DFT results

Q: What does DFT (LDA) give for ordered PbS0.5Se0.5 (P4/mmm)?
A: The single-crystal elastic constant C44 is 18.43 GPa.

Task: estimate the DFT-PBEsol result for La2CoSnO6 (P4/mmm) (at 9 GPa).
Answer: a 3.882 Å, cell length c 7.794 Å, volumetric mass density 7.798 g/cm³, average nearest-neighbor distance ⟨d_NN⟩ 2.050 Å, smallest first-neighbour distance of cobalt 1.885 Å and distance from cobalt to the furthest atom in its first coordination sphere 1.941 Å

Q: What does DFT-PBEsol give for GePbCSn (P3m1)?
A: The formation energy from the elements is 0.67 eV per atom.

Task: estimate the DFT-PBEsol result for MgLu2S4 (Fd-3m) (+1.2% biaxial strain in the (001) plane).
Answer: cell volume per atom 23.0 Å3/atom
As measured, unstrained MgLu2S4 (Fd-3m) has a volume of 23.44 Å³/atom (diffraction).

Task: estimate the DFT (r2SCAN) result for rock-salt RbBr (Fm-3m) (at 4 GPa).
Answer: reciprocal of the direction-averaged inverse hole effective mass 1.157 m0

Q: What does MACE-MPA-0 (machine-learned potential) give for Cr3Mn3Pt2 (P-6m2)?
A: The polycrystalline shear modulus in the Voigt-Reuss-Hill approximation is 70.97 GPa, the isotropic Young's modulus in the Voigt–Reuss–Hill (VRH) scheme is 171.2 GPa, the single-crystal elastic constant C11 is 189.4 GPa, the single-crystal elastic constant C12 is 54.21 GPa, the single-crystal elastic constant C13 is 31.66 GPa and the single-crystal elastic constant C33 is 265.2 GPa.

Task: estimate the MACE-MPA-0 (machine-learned potential) result for RbLuTi2O6 (Amm2).
Answer: cell volume per atom 12.4 Å3/atom

Task: estimate the r²SCAN+rVV10 result for NbCo2Ru (P4/mmm).
Answer: cell volume per atom 12.7 Å3/atom

Task: estimate the DFT-PBE result for RbPbI2Br (P4/mmm) (at 1 GPa).
Answer: effective mass of electrons 0.16 m0

Task: estimate the hybrid DFT (HSE06) result for lutetium titanate (Lu2Ti2O7) (Fd-3m) (on the lattice of Lu2Hf2O7).
Answer: computed electronic band gap 4.06 eV

Task: estimate the r²SCAN+rVV10 result for ordered Ge0.25Si0.75C (Pmm2) (-3% biaxial strain in the (001) plane).
Answer: cell volume per atom 10.7 Å3/atom

Task: estimate the HSE06+D3(BJ) result for AgCu5I6 (Pm) (+1.5% uniaxial strain along [010]).
Answer: computed lowest direct bandgap 2.483 eV